With rev-vdW-DF2, we obtain for Co [Im-3m] an electronic density of states near the Fermi level (within about 0.2 eV) of 1.526 states/eV per atom, a mean Fermi speed of 3.069 10⁵ m/s, a spin polarisation in the vicinity of the Fermi level of -81.53 % and a maximum site-projected spin moment of 1.694 μ_B. Experimentally, Co (Im-3m) has an ordered moment of 1.7 μB (film, for Co).
With mBJ, we obtain for ZnBeO2 [I-42d] a theoretical band gap of 4.6 eV.
Calculations on CoPd3Se2Te2 [P3m1] with GGA-PBE yield an atomic volume of 19 A^3/atom.
Calculations on ordered Si0.5Ge0.25Sn0.25 [R3m] with GGA-PBEsol yield an a-axis length of 4.063 Å, a lattice constant c of 20.10 Å, a volumetric mass density of 4.290 g/cc, a mean nearest-neighbour distance of 2.446 Å, a shortest Sn–neighbor distance in the first coordination shell of 2.560 Å and a distance from tin to the furthest atom in its first coordination sphere of 2.594 Å.
Calculations on Ca2Pb3Sn3 [P-4m2] with PBE+D3(BJ) (remark: doubtful) yield an electronic density of states near the Fermi level (within about 0.2 eV) of 0.426 states/eV per atom.
With GGA-PBEsol, we obtain for ordered Ge0.25Si0.75O2 [C2/m] ((100)-plane biaxial strain: -1%) a softest optical mode frequency at q = 0 (negative if unstable) of 198.3 cm⁻¹, a mean clamped-ion dielectric constant of 3.635 and a static refractive index n(0) averaged over directions of 1.907.
Calculations on Nb4SiCN2 [C2/m] with GGA-PBEsol yield an electronic density of states near the Fermi level (within about 0.2 eV) of 0.379 states/eV per atom.
Calculations on CdPt3O6 [Cmmm] (fixed Pt3ZnO6 cell) with rSCAN (remark: doubtful) yield a conduction-band effective mass of 1.95 m_0.
With GGA-PBE, we obtain for layered perovskite TiSr2O4 an atomic volume of 14 A^3/atom. Measurements on it find a volume of 13.58 Å³/atom (diffraction).
With GW (G0W0@PBE), we obtain for AlSb [F-43m] a theoretical min. direct gap of 2.338 eV. When AlSb (F-43m) is measured, the smallest direct gap is 2.39 eV (zincblende, 0 K).
With PBEsol+D3, we obtain for Ga2MgGeN4 [Pmm2] a shear modulus (VRH average) of 82.15 GPa and a VRH-averaged elastic modulus E of 210.4 GPa.
With MACE-MPA-0 (machine-learned potential), we obtain for In3Al2P5 [R3m] (-1.2% biaxial strain in the (0001) plane) an E(ε) − E(0) of 3.590 meV atom⁻¹ and an average in-plane stress (tensile positive) of -2.020 GPa.
Calculations on BiFeO3 [R3m] (at 16 GPa) with r²SCAN yield an electronic density of states near the Fermi level (within about 0.2 eV) of 0.401 states/eV per atom, a spin polarisation in the vicinity of the Fermi level of -53.33 % and a maximum site-projected spin moment of 3.112 μ_B. As measured, BiFeO3 (perovskite, R3c) at ambient pressure has an ordered moment of 3.7 μB (for Fe, neutron diffraction).
With GGA-PBE, we obtain for ordered Sn0.4Ge0.6Te [Cm] ((001)-plane biaxial strain: +2.4%) (remark: doubtful) a distance from germanium to the furthest atom in its first coordination sphere of 3.441 Å.
With r²SCAN, we obtain for NbFeBa2O6 [P4/mmm] (uniaxially strained by +2.4% along [001]) (remark: not the ground state) a net spin moment of 0.5 Bohr magnetons per atom.
Calculations on ordered WSe1.25Te0.75 [P3m1] ((0001)-plane biaxial strain: -1.5%) with PBE+D3(BJ) yield an a-axis length of 3.310 Å, a lattice constant c of 26.46 Å, a volumetric mass density of 10.01 g/cc, a mean nearest-neighbour distance of 2.579 Å, a shortest Se–neighbor distance in the first coordination shell of 2.533 Å and a distance from selenium to the furthest atom in its first coordination sphere of 2.542 Å.